When trigonal Ga₄Al₂P₃As₃ [P3m1, No. 156] (+0.5% uniaxial strain along [11-20]) is calculated with HSE06@PBE, the theoretical minimum direct energy gap is 1.555 eV.
We ran LDA on tetragonal NaSb₂NbO₆ [P4mm, No. 99] and found that its theoretical minimum direct energy gap is 1.171 eV.
When tetragonal SnSiC₂ [P4̄m2, No. 115] (+1.5% biaxial strain in the (110) plane) is calculated with GW (G0W0@PBE), the theoretical minimum direct energy gap is 2.541 eV.
When rhombohedral GaAlPAs [R3m, No. 160] (+1% biaxial strain in the (11-20) plane) is calculated with HSE06@PBE, the theoretical minimum direct energy gap is 1.964 eV.
We ran HSE06 on CuAlW2O8 [P2] (on the lattice of CuGaW2O8) and found that its theoretical minimum direct energy gap is 1.577 eV.
We ran PBEsol on tetragonal WS₃ [P4/ncc, No. 130] (remark: doubtful) and found that its theoretical minimum direct energy gap is 0.941 eV.
When monoclinic WMoO₆ [Pm, No. 6] (+3% biaxial strain in the (001) plane) is calculated with rVV10, the theoretical minimum direct energy gap is 2.636 eV.
We ran HSE06@PBE on tetragonal CsKHCl [P4mm, No. 99] (+1.2% uniaxial strain along [001]) and found that its theoretical minimum direct energy gap is 4.297 eV.
When rhombohedral YAlO₃ [R3̄c, No. 167] is calculated with PBE0@PBE, the theoretical minimum direct energy gap is 7.814 eV.
We ran PBEsol on cubic AlN [F4̄3m, No. 216] and found that its theoretical minimum direct energy gap is 3.921 eV. When AlN (F-43m) is measured, the smallest direct gap is 5.93 eV (film, spectroscopic ellipsometry).
We ran HSE06@PBE on a 2D sheet of WO₂ and found that its theoretical minimum direct energy gap is 2.608 eV.
When ReO3-type WO₃ (-2% uniaxial strain along [110]) is calculated with PBEsol, the theoretical minimum direct energy gap is 1.481 eV. In the lab, unstrained WO3 (P21/c) shows a smallest direct gap of 3.5 eV (direct optical gap, photoelectrochemical).
We ran GLLB-SC on a 2D sheet of PbCl₂ (+1% uniaxial strain along a shortest lattice vector, other dimensions held) and found that its theoretical minimum direct energy gap is 5.975 eV.
When monoclinic LiHgO [C2/c, No. 15] (at 2.5 GPa) is calculated with HSE06, the theoretical minimum direct energy gap is 2.047 eV.
We ran rVV10 on orthorhombic GeSnO₂ [Cmc2₁, No. 36] and found that its theoretical minimum direct energy gap is 2.128 eV.
We ran PBE0@PBE on GeSiO4 [Cc] (-0.8% biaxial strain in the (001) plane) and found that its theoretical minimum direct energy gap is 6.848 eV.